Calculated properties

ordered BeTe₀.₇₅Se₀.₂₅ in P-43m
functional: revTPSS
hole effective mass (harmonic mean over directions): 0.301 mₑ

HfSr₂GeO₆ in Fm-3m
functional: DFT (PBEsol)
remark: doubtful
hole effective mass (harmonic mean over directions): 1.121 mₑ

Zn₃HgSe₂Te₂ in Pmm2, +0.5% uniaxial strain along [100]
functional: WC
remark: doubtful: the gap is so narrow that the bands may be inverted
hole effective mass (harmonic mean over directions): 0.088 mₑ

Zr₂SrBaO₆ in R3m
functional: DFT (PBE)
hole effective mass (harmonic mean over directions): 1.348 mₑ

Zn₂NaKF₆ in Fm-3m, +3% uniaxial strain along [001], other dimensions held
functional: DFT (PBE)
remark: doubtful
hole effective mass (harmonic mean over directions): 1.139 mₑ

ZnHgC₂O₆ in R-3
functional: DFT (PBE)
hole effective mass (harmonic mean over directions): 1.832 mₑ

Ga₃B₂N₅ in I-4m2
functional: DFT (LDA)
hole effective mass (harmonic mean over directions): 0.517 mₑ

SnTiPb₂O₆ in Amm2, +1.2% shear strain between [010] and [001]
functional: TPSS
remark: doubtful: the cells may differ in a second way, such as a distortion that only some of them made, so their differences needn't come from the stated change
hole effective mass (harmonic mean over directions): 0.756 mₑ

Al₂GaYN₄ in P3m1, on the lattice of ScGaAl2N4
functional: PW91
hole effective mass (harmonic mean over directions): 0.803 mₑ

Pb₃BaS₂Se₂ in R-3m
functional: WC
remark: doubtful
hole effective mass (harmonic mean over directions): 0.324 mₑ

Si3GeO8 in C2, +2.25% shear strain between [010] and [001]
functional: WC
hole effective mass (harmonic mean over directions): 2.405 mₑ

HfAl₂SrO₆ in R32
functional: DFT (LDA)
remark: doubtful
hole effective mass (harmonic mean over directions): 1.998 mₑ

BaSnTi2O6 in Amm2
functional: DFT (PBEsol)
hole effective mass (harmonic mean over directions): 0.999 mₑ
Hill-averaged shear modulus G_H: 48.75 GPa
Young's modulus (Voigt–Reuss–Hill average): 120.8 GPa
Hill-averaged Poisson ratio: 0.238
v_L (polycrystal): 4.990 km s⁻¹

SnHf₂Mg₄SiN₈ in P1
functional: mBJ
remark: doubtful
hole effective mass (harmonic mean over directions): 2.774 mₑ

CdHgZn3S5 in R3m
functional: DFT (PBEsol)
hole effective mass (harmonic mean over directions): 0.334 mₑ

InSc₂YN₄ in I-4m2
functional: DFT (PBE)
hole effective mass (harmonic mean over directions): 0.405 mₑ
Hill-averaged shear modulus G_H: 116.9 GPa
Young's modulus (Voigt–Reuss–Hill average): 286.4 GPa
single-crystal elastic constant C11: 304.3 GPa
single-crystal elastic constant C12: 105.1 GPa

ordered Ga₀.₇₅Al₀.₂₅As in P3m1
functional: DFT (PBE)
hole effective mass (harmonic mean over directions): 0.088 mₑ

ordered Ge₀.₁₂₅Si₀.₈₇₅ in Pmm2, +1.5% shear strain between [100] and [010]
functional: DFT (PBEsol)
hole effective mass (harmonic mean over directions): 0.206 mₑ
energy difference ΔE with respect to the unstrained lattice: 0.664 meV atom⁻¹
shear stress: 0.694 GPa

AlInO₃ in Cm, +1.6% biaxial strain in the (010) plane, other dimensions held
functional: DFT (PBEsol)
remark: doubtful
hole effective mass (harmonic mean over directions): 2.992 mₑ

2H-WSe₂, +1% biaxial strain in the (0001) plane
functional: GLLB-SC
hole effective mass (harmonic mean over directions): 0.808 mₑ
lab value: WSe2 (monolayer, P63/mmc): hole mass 0.45 m_e (monolayer, temperature dependence of Shubnikov-de Haas oscillation amplitude)

Al₂LuLaO₆ in I-42m, +3% biaxial strain in the (001) plane
functional: DFT (r2SCAN)
remark: doubtful
hole effective mass (harmonic mean over directions): 1.441 mₑ

HgSrPBr in Pmm2
functional: PBE+D3(BJ)
hole effective mass (harmonic mean over directions): 0.965 mₑ
Hill-averaged shear modulus G_H: 12.97 GPa
Young's modulus (Voigt–Reuss–Hill average): 33.06 GPa
Hill-averaged Poisson ratio: 0.274
v_L (polycrystal): 2.713 km s⁻¹

K2As4S7 in C2/c
functional: DFT (PBEsol)
remark: doubtful
hole effective mass (harmonic mean over directions): 2.589 mₑ

ScGa2AlO6 in Cm
functional: DFT (LDA)
hole effective mass (harmonic mean over directions): 2.526 mₑ